| formula | space group | system | experiment | functional | remark | result |
|---|---|---|---|---|---|---|
| ReCrS6 | P4/m, #83 | at 10 GPa | - | DFT (PBEsol) | - | unit cell dimension a 5.684 Å; length of lattice vector c 4.367 Å; mass density 5.068 g/cm^3; avg. NN distance r_NN 2.110 Å; shortest Re–neighbor distance in the first coordination shell 2.183 Å; maximum distance from Re to its first-shell neighbors 2.290 Å |
| FeInSr2O5 | Ima2, #46 | - | - | PBE+U | - | unit cell dimension a 16.53 Å; unit-cell parameter b 5.712 Å; length of lattice vector c 5.589 Å |
| MoSTe | F-43m, #216 | - | - | DFT (PBEsol) | - | unit cell dimension a 10.14 Å; mass density 6.511 g/cm^3; avg. NN distance r_NN 2.505 Å |
| Cu2CoTi | P4mm, #99 | at 1.5 GPa | - | DFT (PBEsol) | - | unit cell dimension a 3.029 Å; length of lattice vector c 5.233 Å; mass density 8.088 g/cm^3; avg. NN distance r_NN 2.443 Å; shortest Cu–neighbor distance in the first coordination shell 2.447 Å; maximum distance from Cu to its first-shell neighbors 3.029 Å |
| MnHgCuF6 | P-31c, #163 | - | - | PBE+U | - | unit cell dimension a 5.502 Å; length of lattice vector c 9.815 Å |
| Hg2Pr | P6/mmm, #191 | - | - | DFT (PBE) | not the ground state | unit cell dimension a 5.141 Å; length of lattice vector c 3.376 Å; mass density 11.65 g/cm^3; avg. NN distance r_NN 3.104 Å; shortest Pr–neighbor distance in the first coordination shell 3.376 Å; maximum distance from Pr to its first-shell neighbors 3.415 Å |
| Au6Cs4S5 | P31m, #157 | +1% uniaxial strain along [0001] | unstrained Au6Cs4S5 (P31m): a = 10.243, c = 5.29 Å (diffraction) | DFT (PBEsol) | - | unit cell dimension a 10.21 Å; length of lattice vector c 5.377 Å; mass density 6.415 g/cm^3; avg. NN distance r_NN 2.621 Å; shortest S–neighbor distance in the first coordination shell 2.298 Å; maximum distance from S to its first-shell neighbors 2.305 Å |
| RhMn3N | Pm-3m, #221 | at 6 GPa | - | DFT (LDA) | - | unit cell dimension a 3.657 Å; mass density 9.562 g/cm^3; avg. NN distance r_NN 1.980 Å; shortest Mn–neighbor distance in the first coordination shell 1.829 Å; maximum distance from Mn to its first-shell neighbors 1.829 Å; (V − V_0)/V_0 -1.681 % |
| Ta2ScYO8 | P2, #3 | - | - | DFT (r2SCAN) | - | unit cell dimension a 4.973 Å; unit-cell parameter b 5.685 Å; length of lattice vector c 5.201 Å; mass density 7.055 g/cm^3; avg. NN distance r_NN 1.968 Å; angle between the a and c axes of the conventional cell 93.24 deg |
| GaAlO3 | R-3, #148 | -3% biaxial strain in the (0001) plane | - | DFT (PBEsol) | - | unit cell dimension a 4.740 Å; length of lattice vector c 13.52 Å; mass density 5.481 g/cm^3; avg. NN distance r_NN 1.852 Å; shortest Al–neighbor distance in the first coordination shell 1.843 Å; maximum distance from Al to its first-shell neighbors 1.934 Å |
| Cd4Se3Te | P3m1 | +3% uniaxial strain along [0001] | - | DFT (r2SCAN) | - | unit cell dimension a 4.375 Å; length of lattice vector c 14.84 Å; mass density 5.496 g/cm^3; avg. NN distance r_NN 2.696 Å; shortest Se–neighbor distance in the first coordination shell 2.676 Å; maximum distance from Se to its first-shell neighbors 2.688 Å |
| SnO (tin monoxide) | Pmn2_1, #31 | - | SnO (tP4, P4/nmm): density 6.45 g/cm³ | rVV10 | - | unit cell dimension a 3.410 Å; unit-cell parameter b 5.887 Å; length of lattice vector c 3.927 Å; mass density 5.676 g/cm^3; avg. NN distance r_NN 2.167 Å |
| GaBaBO3F2 | P6_3/m, #176 | - | a = 4.907, c = 9.62 Å (single crystal, single-crystal X-ray diffraction) | DFT (PBEsol) | - | unit cell dimension a 4.880 Å; length of lattice vector c 9.484 Å; mass density 5.160 g/cm^3; avg. NN distance r_NN 1.770 Å |
| matlockite (PbFCl) | - | - | a = 4.1, c = 7.22 Å (matlockite, single crystal, X-ray rotation and Laue), density 7.13 g/cm³ (matlockite, calculated from X-ray cell) | DFT (PBEsol) | - | unit cell dimension a 4.068 Å; length of lattice vector c 7.193 Å; mass density 7.299 g/cm^3; avg. NN distance r_NN 2.702 Å; shortest Pb–neighbor distance in the first coordination shell 2.523 Å; maximum distance from Pb to its first-shell neighbors 2.523 Å |
| ZrHf3O8 | Amm2, #38 | -2% uniaxial strain along [001] | - | DFT (r2SCAN) | - | unit cell dimension a 3.580 Å; unit-cell parameter b 7.157 Å; length of lattice vector c 10.17 Å; mass density 9.623 g/cm^3; avg. NN distance r_NN 2.064 Å; shortest Zr–neighbor distance in the first coordination shell 2.077 Å |
| AlB2N3 | P6_3/mmc, #194 | at 6 GPa | - | PBE+D3(BJ) | - | unit cell dimension a 2.744 Å; length of lattice vector c 18.04 Å; mass density 2.558 g/cm^3; avg. NN distance r_NN 1.584 Å; shortest Al–neighbor distance in the first coordination shell 1.584 Å; maximum distance from Al to its first-shell neighbors 1.584 Å |
| In4AsSb3 | P-4m2, #115 | at 3 GPa | - | DFT (PBE) | - | unit cell dimension a 4.535 Å; length of lattice vector c 12.68 Å; mass density 5.729 g/cm^3; avg. NN distance r_NN 2.752 Å; shortest In–neighbor distance in the first coordination shell 2.676 Å; maximum distance from In to its first-shell neighbors 2.799 Å |
| CuGaCd | Pmmm | -0.75% biaxial strain in the (001) plane | - | DFT (PBEsol) | - | unit cell dimension a 2.753 Å; unit-cell parameter b 4.090 Å; length of lattice vector c 4.633 Å; mass density 7.821 g/cm^3; avg. NN distance r_NN 2.542 Å; shortest Cu–neighbor distance in the first coordination shell 2.465 Å |
| ZrP2S6 | Fdd2 | - | - | DFT (PBEsol) | - | unit cell dimension a 7.853 Å; unit-cell parameter b 11.53 Å; length of lattice vector c 21.83 Å; mass density 2.321 g/cm^3; avg. NN distance r_NN 2.084 Å; shortest Zr–neighbor distance in the first coordination shell 2.544 Å |
| W4S7Te | Cm, #8 | -1.6% uniaxial strain along [100] | - | PBE+D3(BJ) | - | unit cell dimension a 10.88 Å; unit-cell parameter b 6.404 Å; length of lattice vector c 6.556 Å; mass density 8.229 g/cm^3; avg. NN distance r_NN 2.423 Å; shortest Te–neighbor distance in the first coordination shell 2.699 Å |
| rhombohedral tricalcium silicate | R3m, #160 | - | a = 7.057, c = 24.974 Å (R, single crystal), density 3.139 g/cm³ (hatrurite, 298 K) | DFT (PBE) | - | unit cell dimension a 7.172 Å; length of lattice vector c 25.42 Å; mass density 3.013 g/cm^3; avg. NN distance r_NN 1.969 Å |
| SnHf3O8 | P-43m, #215 | at 5 GPa | - | DFT (LDA) | - | unit cell dimension a 5.002 Å; mass density 10.38 g/cm^3; avg. NN distance r_NN 2.032 Å; shortest O–neighbor distance in the first coordination shell 1.961 Å; maximum distance from O to its first-shell neighbors 2.083 Å; (V − V_0)/V_0 -1.856 % |
| GeSiC2 | P-6m2 | - | - | rev-vdW-DF2 | - | unit cell dimension a 3.168 Å; length of lattice vector c 6.932 Å; mass density 3.438 g/cm^3; avg. NN distance r_NN 1.829 Å |
| SnGe3S2Se2 | Pm, #6 | +1.6% biaxial strain in the (001) plane | - | rev-vdW-DF2 | - | unit cell dimension a 4.520 Å; unit-cell parameter b 3.910 Å; length of lattice vector c 10.82 Å; mass density 4.852 g/cm^3; avg. NN distance r_NN 2.535 Å; shortest Sn–neighbor distance in the first coordination shell 2.651 Å |
| nickeline (nickel arsenide) | - | at 7.5 GPa | NiAs (NiAs type, P63/mmc) at ambient pressure: a = 3.6, c = 5.01 Å; NiAs (niccolite, P63/mmc) at ambient pressure: density 7.784 g/cm³ (specific gravity) | DFT (PBEsol) | - | unit cell dimension a 3.548 Å; length of lattice vector c 4.877 Å; mass density 8.345 g/cm^3; avg. NN distance r_NN 2.384 Å; shortest Ni–neighbor distance in the first coordination shell 2.384 Å; maximum distance from Ni to its first-shell neighbors 2.439 Å |
| AlBN2 | P-6m2, #187 | - | - | rev-vdW-DF2 | - | unit cell dimension a 2.884 Å; length of lattice vector c 6.341 Å; mass density 2.393 g/cm^3; avg. NN distance r_NN 1.665 Å |
| ZrHfN2F2 | P-4m2, #115 | +3% uniaxial strain along [110] | - | DFT (PBEsol) | - | unit cell dimension a 3.671 Å; length of lattice vector c 5.102 Å; mass density 8.115 g/cm^3; avg. NN distance r_NN 2.227 Å; shortest N–neighbor distance in the first coordination shell 2.234 Å; maximum distance from N to its first-shell neighbors 2.236 Å |
| Sc3AlN4 | C2/m | - | - | DFT (r2SCAN) | - | unit cell dimension a 9.789 Å; unit-cell parameter b 4.449 Å; length of lattice vector c 8.826 Å; mass density 4.216 g/cm^3; avg. NN distance r_NN 2.135 Å; angle between the a and c axes of the conventional cell 116.8 deg |
| phenacite-type germanium nitride | - | -2% uniaxial strain along [0001] | unstrained Ge3N4 (phase not stated): density 5.25 g/cm³ (300 K); unstrained Ge3N4 (β, P63/m): a = 8.028, c = 3.077 Å | DFT (PBE) | - | unit cell dimension a 8.154 Å; length of lattice vector c 3.049 Å; mass density 5.182 g/cm^3; avg. NN distance r_NN 1.841 Å; shortest N–neighbor distance in the first coordination shell 1.839 Å; maximum distance from N to its first-shell neighbors 1.862 Å |
| NbTa4HfC6 | P3m1, #156 | - | - | DFT (PBEsol) | - | unit cell dimension a 3.160 Å; length of lattice vector c 15.48 Å; mass density 13.24 g/cm^3; avg. NN distance r_NN 2.226 Å; shortest Hf–neighbor distance in the first coordination shell 2.268 Å; maximum distance from Hf to its first-shell neighbors 2.281 Å |
| Zr2Se3S | - | 2D sheet | - | DFT (PBEsol) | - | unit cell dimension a 3.718 Å; unit-cell parameter b 6.423 Å; avg. NN distance r_NN 2.608 Å; vertical distance between the top and bottom atoms 3.199 Å; shortest Zr–neighbor distance in the first coordination shell 2.542 Å; maximum distance from Zr to its first-shell neighbors 2.691 Å |
| BiNbLi2O6 | R-3, #148 | +1.5% biaxial strain in the (0001) plane | - | DFT (PBE) | - | unit cell dimension a 5.345 Å; length of lattice vector c 14.27 Å; mass density 5.811 g/cm^3; avg. NN distance r_NN 2.009 Å; shortest O–neighbor distance in the first coordination shell 1.994 Å; maximum distance from O to its first-shell neighbors 2.143 Å |